Q: What does r2SCAN meta-GGA give for Ba3MoS6 in P1?
A: The volume is 28.3 Å³/atom.

Q: What does r2SCAN meta-GGA give for Gd2RuO5 in Pnma, orthorhombic?
A: The volume is 14.1 Å³/atom.

Task: estimate the r2SCAN+U result for HfTi2O5 in C2/m, monoclinic.
Answer: volume 12.2 Å³/atom

Task: estimate the r2SCAN+rVV10 result for PO2F in P212121.
Answer: volume 12.1 Å³/atom

Q: What does r2SCAN+U give for Ni3CoMnGeO8 in R3m, rhombohedral?
A: The volume is 10.1 Å³/atom.

Task: estimate the r2SCAN meta-GGA result for NbMn6Al6Si8 in C2, monoclinic.
Answer: volume 12.8 Å³/atom

Q: What does r2SCAN meta-GGA give for NiAs-type MnSb?
A: The volume is 21.6 Å³/atom.
Experiment gives MnSb (P63/mmc) a volume of 21.42 Å³/atom (diffraction).

Task: estimate the r2SCAN meta-GGA result for HfCu2 in I4/mmm, tetragonal (treated as non-magnetic).
Answer: volume 14.8 Å³/atom

Task: estimate the r2SCAN meta-GGA result for CuAgC in P63/mmc, hexagonal.
Answer: volume 13.7 Å³/atom

Task: estimate the r2SCAN+rVV10 result for BeBiP in Pbcm, orthorhombic.
Answer: volume 23.0 Å³/atom

Task: estimate the r2SCAN meta-GGA result for HfFeSi3 in P63/mmc, hexagonal.
Answer: volume 14.2 Å³/atom

Q: What does r2SCAN+rVV10 give for MgZrSe3 in P21/m, monoclinic?
A: The volume is 23.6 Å³/atom.

Q: What does r2SCAN+rVV10 give for HfSe6(P2Se6) in P1?
A: The volume is 29.6 Å³/atom.

Q: What does r2SCAN meta-GGA give for TiGe3 in Cmcm, orthorhombic?
A: The volume is 16.8 Å³/atom.

Q: What does r2SCAN meta-GGA give for Co4GeSi in P3m1, trigonal?
A: The volume is 11.0 Å³/atom.

Q: What does r2SCAN meta-GGA give for AuScGeO5 in Cm, monoclinic?
A: The volume is 13.2 Å³/atom.